First-principles data

At the HSE12s level, tetragonal Al4Sb2SeSn [No. 121] (lattice parameters set to Ga4SnSb2Se values) shows a theoretical smallest direct gap of 1.532 eV and a hole mass (harmonic mean over directions) of 0.303 m_e.
According to PET-OMAD-S (machine-learned potential), tetragonal BiIn2Pd4SbZr4 [No. 82] ((001) biaxial strain, ε = +1.5%) has a volume of 21.5 Å³/atom.
At the MACE-MPA-0 (machine-learned potential) level, orthorhombic AgCoCuNi [No. 25] (uniaxially strained by +1% along [001]) shows a volume of 13.2 Å³/atom.
According to DFT-HSE06, orthorhombic Ag3Ba2Sn3SrY3 [No. 44] has a volume of 29.7 Å³/atom.
According to PET-OMat-S (machine-learned potential), orthorhombic AlAs2In2Sb [No. 44] has a bulk modulus of 49 GPa.
At the DFT-r2SCAN level, monoclinic Pb4Se3Te3Zn2 [No. 12] (at p = 4.5 GPa) shows a volume of 26.4 Å³/atom.
According to DFT-PBEsol, tetragonal Al4Co2NiRu [No. 123] has a lattice constant a of 5.729 Å, a lattice constant c of 2.908 Å, a density of 6.706 g/cm³, a mean distance to the nearest neighbour of 2.490 Å, a shortest distance from Al to its first shell of neighbours of 2.486 Å and a longest distance from Al to its first shell of neighbours of 2.501 Å.
According to PBEsol+SOC, tetragonal FeGe2Sc2Sn4 [No. 139] has a theoretical band gap of 0.00 eV.
According to TPSSh, monoclinic GeSi5 [No. 13] ((001) biaxial strain, ε = +2%) has a theoretical band gap of 0.75 eV.
According to DFT-PBEsol, tetragonal MnNa2Se4Sn [No. 82] (uniaxially strained by -1.2% along [001]) has a net moment of 0.00 μB/atom.
Experimentally, unstrained CaMoO4 (I41/a) has a volume of 12.98 Å³/atom (diffraction). At the SevenNet-0 (machine-learned potential) level, scheelite-type calcium molybdenum oxide [No. 88] ((100) biaxial strain, ε = +0.8%) shows a volume of 13.7 Å³/atom.
According to vdW-DF-C09, monoclinic AlNi6Tl3Y2 [No. 12] ((100) biaxial strain, ε = +3%) has a density of states within about 0.4 eV of the Fermi level of 0.879 states/eV per atom.